Hf1 N3 Ta1 Ti1 in #156
functional: LAK
near-Fermi-level density of states (DOS, window half-width ≈ 0.2 eV): 0.352 states/eV per atom

Cu2GaAlO4 in P-3m1
functional: r²SCAN+rVV10
elastic constant C33: 570.9 GPa
elastic constant C44: 35.76 GPa
Hill-averaged Poisson ratio: 0.319
longitudinal sound speed in the polycrystalline material: 7.045 km/s
aggregate shear-wave velocity V_S: 3.633 km/s
Debye temperature derived from elastic moduli: 556.6 K

O5 P1 W1 in #62
functional: PET-OMAD-S (machine-learned potential)
volume per atom: 14 Å³ per atom
experiment: O5 P1 W1 (Pna21): volume = 13.67 Å³/atom (diffraction)

ordered W0.5Mo0.5Se2 in #187, (0001) biaxial strain, ε = -0.8%
functional: PBE+D3(BJ)
min. optical phonon freq. at Γ (imag. as negative): 29.11 cm^-1
mean electronic dielectric constant ε_∞: 13.70
long-wavelength index of refraction (isotropic average): 3.701

hcp Ti, (0001) biaxial strain, ε = +1.5%
functional: LDA
volume per atom: 16 Å³ per atom
experiment: unstrained Ti (P63/mmc): volume = 17.66 Å³/atom (diffraction)

In4GaAlP6 in Cm, +1.5% uniaxial strain along [100]
functional: HSE06
calculated band gap: 1.9 eV

Ti1 W2 in #69
functional: PBEsol
near-Fermi-level density of states (DOS, window half-width ≈ 0.2 eV): 0.981 states/eV per atom
average v_F: 4.613 10⁵ m/s

Bi1 K2 O6 Ta1 in #38
functional: PBEsol
volume per atom: 14 Å³ per atom

As1 Li1 N4 Na1 P1 in #82, +1.5% uniaxial deformation along [001], cell otherwise fixed
functional: HSE06@PBE
calculated band gap: 5.4 eV

Nb1 O8 Ti3 in #10, strained +3% in shear between [010] and [001]
functional: PBE
mean nearest-neighbour (NN) spacing: 1.972 Å
shortest O nearest-neighbour distance: 1.937 Å
maximum distance from O to its first-shell neighbors: 2.047 Å

Ga2PN in P-4m2, P-4m2 order
functional: PBEsol
volume per atom: 15 Å³ per atom

ordered CoGe0.25Si0.75 in #146, (10-10) biaxial strain, ε = -3%
functional: PBE
calculated band gap: 0.0 eV

GeSb2SeTe3 in R3m, +1.6% biaxial strain in the (0001) plane, other dimensions held
functional: rev-vdW-DF2
remark: doubtful
near-Fermi-level density of states (DOS, window half-width ≈ 0.2 eV): 0.251 states/eV per atom

Fe1 Ni1 in #221
functional: PBE
volume per atom: 12 Å³ per atom
experiment: Fe1 Ni1 (P4/mmm): volume = 11.49 Å³/atom (diffraction)

Hg1 Se1 Sn1 Te1 in #160
functional: rev-vdW-DF2
ΔH_f: -0.2 eV per atom

rock salt LuBi in #225, +1.6% axial strain in the [111] direction
functional: MACE-MPA-0 (machine-learned potential)
energy relative to the unstrained structure: 1.210 meV atom⁻¹
tension-positive uniaxial stress: 0.817 GPa

rock salt TiN in #225, -2% axial strain in the [001] direction
functional: LDA
density of states at the Fermi level: 0.378 states/eV per atom
average v_F: 7.659 10⁵ m/s
energy relative to the unstrained structure: 8.093 meV atom⁻¹
tension-positive uniaxial stress: -14.65 GPa

Ag1 Al1 Cu1 Pt1 in #47, at a pressure of 9 GPa
functional: PBEsol
unit-cell parameter a: 3.534 Å
b-axis lattice constant: 3.813 Å
lattice parameter c: 4.015 Å
mass density: 12.08 g/cm³
mean nearest-neighbour (NN) spacing: 2.600 Å

Mo2 Ta1 W5 in #6
functional: r2SCAN
near-Fermi-level density of states (DOS, window half-width ≈ 0.2 eV): 0.404 states/eV per atom

InGa4YN6 in P3m1, -0.5% biaxial strain in the (0001) plane
functional: PBEsol
hole conductivity effective mass (directional harmonic mean): 0.599 mₑ
energy relative to the unstrained structure: 0.595 meV atom⁻¹
⟨σ_∥⟩ (tension positive): -1.518 GPa

high tridymite (SiO2), +0.8% axial strain in the [0001] direction
functional: RPBE
min. optical phonon freq. at Γ (imag. as negative): -116.6 cm^-1

TaNb6N7 in P-6m2, -1.2% biaxial strain in the (0001) plane
functional: PBE
energy relative to the unstrained structure: 7.505 meV atom⁻¹
⟨σ_∥⟩ (tension positive): -9.119 GPa

Al1 Ga4 Ta1 Ti4 in #12, +2% axial strain in the [001] direction
functional: PBE
unit-cell parameter a: 8.976 Å
b-axis lattice constant: 3.946 Å
lattice parameter c: 9.125 Å
mass density: 6.970 g/cm³
mean nearest-neighbour (NN) spacing: 2.803 Å
shortest Ti nearest-neighbour distance: 2.792 Å

Li1 Na1 O4 W2 in #12
functional: PET-OMat-S (machine-learned potential)
remark: without LO-TO splitting
highest optical phonon frequency at Γ: 586 cm^-1

Al1 N3 Ti4 in #194
functional: PET-OMat-S (machine-learned potential)
volume per atom: 11 Å³ per atom
experiment: volume = 11.33 Å³/atom (diffraction)

As1 Mo1 in #109
functional: LDA
near-Fermi-level density of states (DOS, window half-width ≈ 0.2 eV): 0.692 states/eV per atom
average v_F: 3.524 10⁵ m/s

TaVC2 in R-3m
functional: optB88-vdW
ΔH_f: -0.6 eV per atom

Ba2 O6 Sn1 Ti1 in #123
functional: HSE06
calculated band gap: 3.9 eV

Hg1 Se1 Te1 Zn1 in #160
functional: PET-OMAD-S+D3(BJ) (machine-learned potential)
remark: without LO-TO splitting
highest optical phonon frequency at Γ: 218 cm^-1

rock salt CaS, +2% axial strain in the [001] direction
functional: B3LYP
calculated direct band gap: 4.778 eV
experiment: unstrained CaS (Fm-3m): smallest direct gap = 5.34 eV

ordered Mg0.25Zn0.75O in #25, (001) biaxial strain, ε = -0.75%
functional: PBE
maximum distance from O to its first-shell neighbors: 2.008 Å
lattice strain perpendicular to the (001) planes: 1.101 %

S1 Se2 Sn1 Te1 Ti1, nanosheet, in-plane ε_xx = ε_yy = +2%
functional: HSE06
remark: doubtful: the step to a band edge, which was taken from another method's bands, may not hold here
ionization potential: 6.1 eV